[HSE06] GdBiCr2O6 (Pmn21): computed min. direct gap = 4.14 eV, bandgap calculated with spin–orbit coupling (SOC) = 3.52 eV
[perturbation theory (r2SCAN)] half-Heusler ZrPdPb, temperature: 900, bands: hse06, carriers: electrons, doping: 19: high-frequency dielectric constant ε∞ used in the AMSET calculation = 20.6
[r2SCAN] ordered BeTe0.5Se0.5 (I-42d): magnetization M = 0.00 μB per atom
[r2SCAN] ordered In1.5Al0.5S3 (I41/amd): cell volume per atom = 22.6 A^3/atom
[r2SCAN] iron palladium (FePd) (P4/mmm), (104) surface: γ_surf = 1.80 J/m^2
[r2SCAN] cesium stannate (Cs2SnO3) (Cmcm), (110) surface: ionization energy = 3.21 eV
[r2SCAN with independent particles and HSE06's gap, where absorption reaches 1 per μm] Mg2AsI6F (P-1) (remark: by direct transitions alone, 0.04 eV above the indirect gap): E(α = 1 μm⁻¹) = 3.25 eV
[HSE06] NaGaGeAs2 (R3m): computed min. direct gap = 0.65 eV
[r2SCAN, at 300 K with vibrations] Mg3TiNi8Ge4 (Pm-3m): phonon-corrected volume V at 300 K from the r2SCAN meta-GGA = 12.73 A^3/atom
[HSE06, of the electrons alone, at long wavelengths] B1 cadmium monosulfide: optical birefringence = 0.000, refraction index = 2.719 [measured: CdS (P63mc): size of the birefringence = 0.023 (cadmium yellow pigment); CdS (greenockite, P63mc): refractive index = 2.5]
[HSE06] K2CdPb (Cmcm): computed E_gap = 0.19 eV
[r2SCAN] ordered Ta1.25Nb0.75O3 (0001) surface (P321) (remark: may be polar): γ_surf = 0.37 J/m^2
[r2SCAN] ScHfPt6 (Fm-3m): theoretical density = 18.23 g/cm3, energy above the lowest-energy combination of other phases = -5 meV/atom, E_coh per atom = 6.71 eV/atom, N(EF) = 0.41 per eV per atom
[r2SCAN+rVV10] NaPrSnSeS2 (P3m1) (remark: 4f moments left out): magnetization M = 0.00 μB per atom
[r2SCAN] NaLiV2Mo2O12 (P1): ε_elec from r2SCAN = 5.41
[r2SCAN+U] calcium metaniobate (CaNb2O6) (P-3): low-frequency dielectric constant = 20.1 [measured: CaNb2O6 (Pbcn): static permittivity = 22.8 (298 K, component 11, at 5-500 kHz)]
[r2SCANh] bismuth sesquioxide (Bi2O3) (Pbcn): computed min. direct gap = 3.81 eV, theoretical density = 8.66 g/cm3 [measured: Bi2O3 (bismite, P21/c): density = 9 g/cm³; Bi2O3 (β, tetragonal, P-421c): band gap = 2.58 eV]
[r2SCAN] LiAl2Ti2NbO10 (Amm2): magnetization M = 0.00 μB per atom
[r2SCAN+rVV10] BiSnSe3 (P21/m): shear modulus G = 14 GPa, E = 37 GPa
[r2SCAN] Sm6ReO12 (P21/c): K0 = 138 GPa
[HSEsol] BaCuBSe3 (P21): magnetization M = 0.00 μB per atom
[r2SCAN] La2AlBr3 (P-3m1): theoretical density = 4.50 g/cm3, energy above the lowest-energy combination of other phases = 76 meV/atom, E_coh per atom = 4.23 eV/atom, N(EF) = 0.58 per eV per atom
[r2SCAN's bands fitted to HSE06's (with spin-orbit coupling)] rutile zinc(II) fluoride, temperature: 900, bands: hse06, carriers: holes, doping: 19: band gap used in the calculation (HSE06 with spin-orbit coupling) = 6.14 eV
[r2SCAN] SrNiBN (P4/nmm): E_form = -0.83 eV/atom
[r2SCAN] Tl2CuCdScTe4 (Cm): highest principal lattice thermal conductivity (LTC) at 300 K from an r2SCAN phonon BTE calculation = 0.57 W/mK, lattice contribution to the thermal conductivity at 300 K (directional average, single isotope per element, r2SCAN + BTE) = 0.40 W/mK, four-phonon scattering rate of heat-carrying phonons normalized to their total rate at 300 K (Boltzmann equation, r2SCAN functional) = 19.1 %, Λ50 at 300 K (phonon BTE, r2SCAN) = 13.9 nm, lattice thermal conductivity along the a axis at 300 K from the Boltzmann transport equation with r2SCAN = 0.27 W/mK, lattice contribution to the thermal conductivity along b at 300 K (Boltzmann transport, r2SCAN meta-GGA) = 0.57 W/mK
[HSE06] Gd2Mo4O15 (P-1): computed E_gap = 3.81 eV
[r2SCAN] LaNiH4 (Cmcm): E_form = -0.55 eV/atom
[PBEsol] LaNiO3 (R-3c): computed E_gap = 0.00 eV [measured: band gap = 0 eV (a metal, no gap)]
[r2SCAN+D4] TmYO2Cl2 (P3m1): cell volume per atom = 18.9 A^3/atom
[r2SCAN] PaNiC2 (P4/nmm): r2SCAN full-QHA average linear CTE at 300 K = 8.1 10⁻⁶/K, degree of cancellation of the positive thermal expansivity contribution by negative-γ phonon modes at T = 300 K (r2SCAN meta-GGA) = 0.00 %
[HSE06] HfAs2O7 (P21/c): computed min. direct gap = 6.22 eV, theoretical density = 4.46 g/cm3, energy above the lowest-energy combination of other phases = -54 meV/atom
[HSE06] Lu2CrTh3O12 (P-42m): computed min. direct gap = 3.53 eV